Calculated properties

DFT (PBEsol) gives rhombohedral RhCo$_4$ (space group R-3m, #166) (+0.5% [0001] uniaxial strain) a volume of 11.3 Å³ per atom.
MACE-MPA-0+D3(BJ) (machine-learned potential) predicts that tetragonal ordered Sn$_{0.5}$Ge$_{0.25}$Si$_{0.25}$O$_2$ (space group I-4, #82) (under biaxial strain of -0.8% in the (110) plane) has an energy relative to the unstrained cell of 1.124 meV/atom and a mean in-plane stress, positive in tension of -2.242 GPa.
DFT (PBE) gives monoclinic CsBaSb$_4$ (space group Pm, #6) (under biaxial strain of +1% in the (100) plane) a density of states within about 0.2 eV of the Fermi level of 0.313 states/eV per atom, an energy relative to the unstrained cell of 0.872 meV/atom and a mean in-plane stress, positive in tension of 0.324 GPa.
r2SCAN meta-GGA predicts that C15 LaPt2 (space group Fd-3m) has a density of 14.69 g/cm³, a mean distance to the nearest neighbour of 2.924 Å, a lattice constant a of 7.822 Å and a mean distance from the Pt site to its 6 nearest neighbours of 2.765 Å. As measured, it has a = 7.774 Å (diffraction).
DFT (PBE) predicts that rhombohedral Hf$_2$Si$_3$C$_5$ (space group R3m, #160) ((0001) plane strained biaxially by +3%, remaining dimensions unchanged) has an electron effective mass of 0.74 electron masses.
HSE06@PBE predicts that rhombohedral double perovskite Ba$_2$BiTaO$_6$ (under biaxial strain of -3% in the (0001) plane) has a calculated band gap of 3.65 eV. When Ba2BiTaO6 (R-3) is measured, the band gap is 3.2 eV (film, 40 nm, optical absorption).
B3LYP gives cubic ordered Al$_{0.75}$In$_{0.25}$P (space group P-43m, #215) a calculated smallest direct gap of 3.153 eV.
DFT (PBEsol) gives hexagonal BaCoO$_3$ ((0001) plane strained biaxially by +2%, remaining dimensions unchanged) a magnetic moment of 0.20 μB per atom.
DFT (PBEsol) predicts that hcp Ru has a density of states within about 0.2 eV of the Fermi level of 0.783 states/eV per atom.
PBE+U gives monoclinic RbVGe$_3$O$_8$ (space group Cm, #8) a calculated gap between filled and empty bands at the mesh's k-points, which can be wider than the band gap (0 if under 0.1 eV) of 1.47 eV.
PBE0@PBE gives tetragonal InPS$_4$ (space group I-4, #82) (-3% [001] uniaxial strain) a calculated band gap of 4.07 eV. In experiments on unstrained InPS4 (I-4), the band gap is 3.44 eV.
DFT (PBE) gives monoclinic ordered Hf$_{0.5}$Ti$_{0.5}$Si (space group P2$_1$/m, #11) a lattice constant a of 5.142 Å, a lattice constant b of 3.715 Å, a lattice constant c of 6.749 Å, a density of 7.278 g/cm³, a mean distance to the nearest neighbour of 2.538 Å and a β of the conventional cell of 90.97 °.
DFT (PBE) gives CoNi3Si4 (space group Pm) a shortest distance from Si to its first shell of neighbours of 2.266 Å and a longest distance from Si to its first shell of neighbours of 2.683 Å.
PET-OMat-S (machine-learned potential) predicts that TaCd3 (space group Pm-3m) (+1% biaxial strain in the (001) plane) has a volume of 20.1 Å³ per atom.
SevenNet-l3i5 (machine-learned potential) gives tetragonal CoNi$_4$Si$_{10}$ (space group I4/m, #87) (under 10 GPa pressure) a volume of 12.6 Å³ per atom.
PET-MAD-S 1.6 (machine-learned potential) predicts that orthorhombic ordered Ta$_{0.5}$Nb$_{0.5}$Ge$_2$ (space group F222, #22) has a shear modulus (Hill average) of 102.0 GPa, a Young's modulus (Hill average) of 244.7 GPa, a Poisson's ratio (Hill average) of 0.200, a longitudinal speed of sound in a polycrystal of 5.285 km/s, a transverse speed of sound in a polycrystal of 3.238 km/s and an elastic Debye temperature of 421.8 K.
HSE06@PBE gives Zn4S3Se (space group Pm) (+0.75% uniaxial strain along [001]) a calculated band gap of 2.88 eV.
MACE-MPA-0 (machine-learned potential) predicts that In4PAsSb2 (space group Cm) has an elastic Debye temperature of 196.2 K.
PET-OMat-S (machine-learned potential) gives tetragonal TiInN$_2$ (space group P4/mmm, #123) a volume of 11.5 Å³ per atom.
HSE06@PBE gives CaCdSn2O6 (space group R3) a calculated smallest direct gap of 3.271 eV.
r2SCAN meta-GGA predicts that rhombohedral ordered AgTa$_{0.5}$Nb$_{0.5}$O$_3$ (space group R3, #146) (under biaxial strain of +1.6% in the (11-20) plane) has a calculated band gap of 2.23 eV.
LAK gives rhombohedral ordered Ga$_{0.8}$Al$_{0.2}$As (space group R3m, #160) a hole mass (harmonic mean over directions) of 0.158 m_e.
DFT (PBEsol) predicts that rhombohedral Ru$_2$CoNi (space group R-3m, #166) (under biaxial strain of -2.4% in the (11-20) plane) has a calculated band gap of 0.00 eV.
r2SCAN meta-GGA predicts that monoclinic CdSnO$_3$ (space group C2/m, #12) (under biaxial strain of -1% in the (001) plane) has an electron effective mass of 0.20 electron masses.